Simulation summary

[BEEF-vdW] kagome Sn₂Fe₃: E_form = 0.03 eV/atom
[GGA-PBE] Au₂Y (space group No. 139): cell volume per atom = 21.3 Å³/atom
[GGA-PBE] NiO (nickel(II) oxide) (space group No. 225) (remark: of the electrons alone, at long wavelengths): n = 4.11, birefringence = 0.000; vs observed: refractive index 2.37 (293 K), size of the birefringence 0.003 (at 590 nm, thin layer, single antiferromagnetic domain below Néel temperature, optic axis [111], approximate)
[RPBE] LaOs4Sb12 (space group Im-3): compressional wave velocity vp = 4.21 km s⁻¹, shear-wave speed = 2.38 km s⁻¹, Debye temp. = 267 K; vs observed: Debye temperature 270 K (single crystal, calorimetric, relaxation calorimetry)
[GGA-PBEsol] Gd₂O₃ (gadolinia) (space group No. 206): calculated minimum vertical gap between the valence and conduction bands = 3.13 eV; vs observed: Gd2O3 (C2/m): optical gap 5.1 eV (roughly, at an unstated temperature, by electron energy-loss spectroscopy, on a thinned polycrystal)
[LAK] chalcocyanite (copper(II) sulfate): E_form = -1.32 eV/atom; vs observed: formation enthalpy -769.9 kJ/mol, or -1.33 eV/atom (orthorhombic, 298 K)
[r²SCAN] cattierite (cobalt disulfide): binding energy per atom relative to free atoms = 3.98 eV/atom
[rev-vdW-DF2] Sc2Co (space group I4/mcm): cell volume per atom = 18.1 Å³/atom; vs observed: volume 19.04 Å³/atom (diffraction)